Simulation summary

AuSnF9 in P-3, #147 by r²SCAN+rVV10 => cell volume per atom 13 Å3/atom
YPd4HgCd in Cmmm, #65 by LDA => cell volume per atom 17 Å3/atom
TlVSiO5 in P3_121, #152 by r²SCAN+rVV10 => cell volume per atom 16 Å3/atom
Ca4GeTeSeS3 in P4/nmm, #129 by r²SCAN+rVV10 => cell volume per atom 24 Å3/atom
Co3V2O8 in Cmce by r²SCAN+U => cell volume per atom 11 Å3/atom [lab value: volume 11.07 Å³/atom (diffraction)]
Sb2(PO4)2(P2O7) in P-3, #147 by r²SCAN+rVV10 => cell volume per atom 13 Å3/atom
YOF in Pnma, #62 by r2SCAN => cell volume per atom 12 Å3/atom [lab value: YOF (R-3m): volume 13.10 Å³/atom (diffraction)]
CsRbAuTl2In4 in P4/nmm, #129 by r²SCAN+rVV10 => cell volume per atom 32 Å3/atom
MnNi in P4/nmm by r2SCAN => cell volume per atom 12 Å3/atom [lab value: MnNi (P4/mmm): volume 11.89 Å³/atom (diffraction)]
Ti2Ir in I4/mmm, #139 by r2SCAN => cell volume per atom 15 Å3/atom
Na2MgSnSi4O12 in C2, #5 by r2SCAN => cell volume per atom 11 Å3/atom
Hf6C5Bi2 in R-3m, #166, NSP calculation by r2SCAN => cell volume per atom 16 Å3/atom